First-principles data

CuTe in P63/mmc by DFT (PBEsol) → electronic DOS in a window of about ±0.4 eV centered on the Fermi energy 0.327 states/eV per atom
LaVO3 in Pnma, no spin by DFT (PBEsol) → electronic DOS in a window of about ±0.4 eV centered on the Fermi energy 0.672 states/eV per atom
ScB5P6 in P-62m by PBE+D3(BJ) → electronic DOS in a window of about ±0.4 eV centered on the Fermi energy 0.170 states/eV per atom
CuMnSb in I-4m2, -1% biaxial strain in the (100) plane by rev-vdW-DF2 (remark: doubtful: the average over energy may be far from the value at the Fermi level itself, and can even change the other way) → electronic DOS in a window of about ±0.4 eV centered on the Fermi energy 0.427 states/eV per atom
W2MoVS8 in Pmm2, +0.75% biaxial strain in the (010) plane by r2SCAN meta-GGA → electronic DOS in a window of about ±0.4 eV centered on the Fermi energy 0.221 states/eV per atom
ordered HfW0.5Mo1.5N3 in P3m1, +0.8% uniaxial strain along [0001] by vdW-DF2 → electronic DOS in a window of about ±0.4 eV centered on the Fermi energy 0.412 states/eV per atom
CdNi3O4 in C2/m by DFT (PBE) → electronic DOS in a window of about ±0.4 eV centered on the Fermi energy 0.199 states/eV per atom, maximum spin magnetic moment on a single atom 1.549 μB
Rh5B4 in P63/mmc by LAK → electronic DOS in a window of about ±0.4 eV centered on the Fermi energy 0.306 states/eV per atom
Cu6FeGeS8 in F-43m, at 20 GPa by DFT (PBEsol) → electronic DOS in a window of about ±0.4 eV centered on the Fermi energy 0.488 states/eV per atom, spin polarisation in the vicinity of the Fermi level 1.56 %
InLiO in P4/mmm by DFT-LDA → electronic DOS in a window of about ±0.4 eV centered on the Fermi energy 0.159 states/eV per atom
SiC in Pmm2, +4.5% biaxial strain in the (100) plane, other dimensions held by DFT (PBE) → electronic DOS in a window of about ±0.4 eV centered on the Fermi energy 0.149 states/eV per atom
ordered Hf0.5Zr2.5Ti2Si3 in Amm2, +2% biaxial strain in the (001) plane by revPBE → electronic DOS in a window of about ±0.4 eV centered on the Fermi energy 0.634 states/eV per atom
Fe in I4/mmm by AM05 → electronic DOS in a window of about ±0.4 eV centered on the Fermi energy 1.387 states/eV per atom, maximum spin magnetic moment on a single atom 1.038 μB [experimental value: Fe (γ, Fm-3m): ordered moment = 0.7 μB (for Fe, neutron diffraction)]
WCr3O8 in Cmmm, +0.8% biaxial strain in the (001) plane by DFT (PBEsol) → electronic DOS in a window of about ±0.4 eV centered on the Fermi energy 0.293 states/eV per atom, spin polarisation in the vicinity of the Fermi level 68.98 %, maximum spin magnetic moment on a single atom 2.490 μB, strain energy 1.404 meV per atom, average in-plane stress (σxx + σyy)/2 (tensile > 0) 3.178 GPa
MnFe2 in C2/m by vdW-DF-cx (remark: doubtful) → electronic DOS in a window of about ±0.4 eV centered on the Fermi energy 1.228 states/eV per atom, maximum spin magnetic moment on a single atom 1.383 μB
Ba2CuB2O6 in R-3m, at 12 GPa by PW91 → electronic DOS in a window of about ±0.4 eV centered on the Fermi energy 0.210 states/eV per atom, spin polarisation in the vicinity of the Fermi level -79.00 %, maximum spin magnetic moment on a single atom 0.645 μB
Ge6Si5C in P3m1, -2.4% biaxial strain in the (11-20) plane by DFT (PBE) → electronic DOS in a window of about ±0.4 eV centered on the Fermi energy 0.084 states/eV per atom
ordered NbMoS0.5Se3.5 in P3m1, +0.5% biaxial strain in the (0001) plane by PBE+D3(BJ) → electronic DOS in a window of about ±0.4 eV centered on the Fermi energy 0.383 states/eV per atom, strain energy 0.559 meV per atom, average in-plane stress (σxx + σyy)/2 (tensile > 0) 1.025 GPa
NbTi3Si8 in Pmm2, +2% uniaxial strain along [100], other dimensions held by DFT (PBEsol) (remark: doubtful: the average over energy may be far from the value at the Fermi level itself, and can even change the other way) → electronic DOS in a window of about ±0.4 eV centered on the Fermi energy 0.347 states/eV per atom
ReMoS4 in P-3m1, on the lattice of TaMoS4 by DFT (PBEsol) → electronic DOS in a window of about ±0.4 eV centered on the Fermi energy 0.473 states/eV per atom
In2Ga3AuBi6 in P3m1 by DFT (PBE) → electronic DOS in a window of about ±0.4 eV centered on the Fermi energy 0.302 states/eV per atom
PdCrO2 in C2/m, +3% uniaxial strain along [010], other dimensions held by r2SCAN meta-GGA → electronic DOS in a window of about ±0.4 eV centered on the Fermi energy 0.155 states/eV per atom, maximum spin magnetic moment on a single atom 2.271 μB [experimental value: PdCrO2 (R-3m): ordered moment = 2.2 μB (for Cr, at 2 K, by neutron diffraction, on a single crystal)]
ordered Mo0.5W0.5N in P-6m2, P-6m2 order with 25% unlike pairs by LAK → electronic DOS in a window of about ±0.4 eV centered on the Fermi energy 0.563 states/eV per atom
Ta5P6 in P63/mcm by DFT (PBE) → electronic DOS in a window of about ±0.4 eV centered on the Fermi energy 0.394 states/eV per atom